First-principles data

* TiZrHf<sub>2</sub>O<sub>8</sub> (space group Cm, No. 8): r2SCAN hole eff. mass (directional harmonic avg.) 2.912 m_e
* Al4SeS3 (space group P3m1), on the lattice of Ga4SeS3: PBE+D3(BJ) (remark: without LO-TO splitting) ω<sub>max</sub>(Γ) 486 cm⁻¹
* ThCN (space group C2/m), -2% biaxial strain in the (100) plane: r2SCAN lowest zone-center optical phonon frequency (negative if imaginary) 92.78 cm⁻¹, average electronic part of the relative permittivity 6.663, static refractive index n(0) averaged over directions 2.581
* Ge<sub>2</sub>Bi<sub>2</sub>Te<sub>5</sub> (space group Cm, No. 8), ε<sub>biax</sub> = +2% in the (010) plane, all other strains zero: LDA (remark: doubtful: the gap is so narrow that the bands may be inverted) hole eff. mass (directional harmonic avg.) 0.245 m_e
* InGa<sub>4</sub>As<sub>2</sub>Sb<sub>3</sub> (space group R3m, No. 160): vdW-DF-cx (remark: doubtful: it includes the strain energy of another functional's geometry) formation energy from the elements -0.1 eV atom⁻¹
* TiO2 (space group Pnma), +1.5% biaxial strain in the (001) plane: GFN1-xTB (tight binding) (remark: doubtful: it relaxed to a cell whose proportions differ from the given one's by over 8%) mean atomic volume 15 Å³ per atom [experimental value: unstrained TiO2 (P42/mnm): volume 10.41 Å³/atom (diffraction)]
* SnWS3Se (space group P3m1): PBE+D3(BJ) formation energy from the elements -0.4 eV atom⁻¹
* CoFeMn (space group I4mm, No. 107): MEAM (force field) mean atomic volume 12 Å³ per atom
* GaInCu<sub>2</sub>O<sub>4</sub> (space group P-3m1, No. 164): BLYP mean atomic volume 13 Å³ per atom
* BiSe (space group Fm-3m, No. 225), at p = 2 GPa: PBE cell length a 6.094 Å, density 8.450 g/cc, mean nearest-neighbour (NN) spacing 3.047 Å, shortest center-to-vertex distance in the Bi coordination polyhedron 3.047 Å, d<sub>max</sub> from Bi to its first coordination shell 3.047 Å, ΔV/V<sub>0</sub> -3.298 % [experimental value: BiSe (halite, Fm-3m) at ambient pressure: a = 5.99 Å (298 K); BiSe (hexagonal, P-3m1) at ambient pressure: density 8.4 g/cm³]
* TiVN2 (space group Pmm2), +2% biaxial strain in the (010) plane: GFN1-xTB (tight binding) E<sub>strained</sub> − E<sub>unstrained</sub> 8.331 meV per atom, mean biaxial stress (tension positive) 7.085 GPa
* hexagonal close-packed Rh: PBE D(E) averaged from about 0.2 eV below to about 0.2 eV above E<sub>F</sub> 1.774 states/eV per atom
* TiInAs<sub>2</sub> (space group P3m1, No. 156): PET-OMat-S (machine-learned potential) (remark: without LO-TO splitting) ω<sub>max</sub>(Γ) 271 cm⁻¹
* CdCs2SeSO6 (space group R3m), under an applied pressure of 1.5 GPa: PBEsol CBM effective mass 0.64 m_e
* In<sub>2</sub>Y<sub>3</sub>BN<sub>6</sub> (space group P4mm, No. 99): r2SCAN (remark: doubtful) D(E) averaged from about 0.4 eV below to about 0.4 eV above E<sub>F</sub> 0.118 states/eV per atom
* TiBiSc2O6 (space group R32), at 2 GPa: PBE net magnetic moment μ 0.1 μ_B/atom
* hexagonal BaCl<sub>2</sub>, -1% [0001] uniaxial strain: PBEsol static relative permittivity 11 [experimental value: unstrained BaCl2 (Pnma): static permittivity 9.81 (298 K)]
* Ni<sub>6</sub>BAs<sub>2</sub> (space group P-62m, No. 189): PBEsol formation energy from the elements -0.3 eV atom⁻¹
* defect chalcopyrite In<sub>2</sub>ZnSe<sub>4</sub>, +1% (001) biaxial strain: PBEsol (remark: doubtful: the pseudopotential, basis or grid may have caused an error) E<sub>strained</sub> − E<sub>unstrained</sub> 2.078 meV per atom
* Heusler LuCu2In (space group Fm-3m), at 10 GPa: PBEsol (remark: without LO-TO splitting) ω<sub>max</sub>(Γ) 199 cm⁻¹
* Mo<sub>4</sub>S<sub>3</sub>Te<sub>5</sub> (space group Pm, No. 6): r2SCAN+rVV10 calculated bandgap 0.0 eV
* Ni2Ge (space group P63/mmc): PBE mean atomic volume 12 Å³ per atom
* GeSi<sub>5</sub>C<sub>6</sub> (space group P3m1, No. 156): HSE06@PBE calculated bandgap 2.6 eV
* Sn2CO6 (space group C222): r2SCAN mean atomic volume 16 Å³ per atom
* Na<sub>2</sub>H<sub>3</sub>CO<sub>4</sub>F (space group P2<sub>1</sub>/m, No. 11), ε<sub>biax</sub> = +2% in the (010) plane, all other strains zero: PBEsol (remark: doubtful) hole eff. mass (directional harmonic avg.) 5.955 m_e
* B2 AlRu (space group Pm-3m, No. 221), ε<sub>biax</sub> = +2.4% in the (001) plane, all other strains zero: MACE-MPA-0 (machine-learned potential) (remark: without LO-TO splitting) ω<sub>max</sub>(Γ) 258 cm⁻¹
* Pd<sub>2</sub>Se<sub>3</sub>S (space group P2<sub>1</sub>, No. 4), -0.5% [010] uniaxial strain: rev-vdW-DF2 d<sub>max</sub> from S to its first coordination shell 2.384 Å, ⟨ε<sub>⊥</sub>⟩ 0.357 %
* Sn<sub>3</sub>MgO<sub>4</sub>, freestanding sheet: PBE mean nearest-neighbour (NN) spacing 2.119 Å, vertical distance between the top and bottom atoms 2.399 Å, cell length a 3.891 Å, b-axis lattice constant 7.743 Å, avg. NN distance at the Mg site (4 neighbors) 2.003 Å
* Ga<sub>4</sub>P<sub>2</sub>AsSb (space group Amm2, No. 38), -3% [100] uniaxial strain: PBE E<sub>strained</sub> − E<sub>unstrained</sub> 7.587 meV per atom, σ (uniaxial, tension positive) -3.450 GPa
* SnGeSiS<sub>6</sub> (space group Cc, No. 9): PBE cell length a 13.04 Å, b-axis lattice constant 13.16 Å, lattice parameter c 6.020 Å, density 2.952 g/cc, mean nearest-neighbour (NN) spacing 2.215 Å, β angle of the conventional unit cell 116.2 degrees
* InY<sub>3</sub>N<sub>4</sub> (space group R-3m, No. 166), +2.4% (0001) biaxial strain: PBE cell length a 3.541 Å, lattice parameter c 32.73 Å, density 6.134 g/cc, mean nearest-neighbour (NN) spacing 2.449 Å, shortest center-to-vertex distance in the Y coordination polyhedron 2.429 Å, d<sub>max</sub> from Y to its first coordination shell 2.484 Å
* dhcp Al (space group P63/mmc): revPBE mean atomic volume 16 Å³ per atom [experimental value: Al (Fm-3m): volume 16.41 Å³/atom (diffraction)]